Calculated properties

Experiment gives bulk Cu2GeS3 (Cc) a band gap of 1.59 eV (exciton photoluminescence). Within B3LYP, the monoclinic Cu2GeS3(0 1 0) surface (5.7 Å slab) is found to have a calculated minimum direct band gap of 1.796 eV.
A neutral lead vacancy defect in PbSnSeTe (R3m, #160) (supercell of 28 atoms) was studied in B3LYP, where its calculated widest band gap in the vicinity of the Fermi level equals 0.971 eV and its calculated highest occupied to lowest unoccupied eigenvalue gap equals 0.376 eV.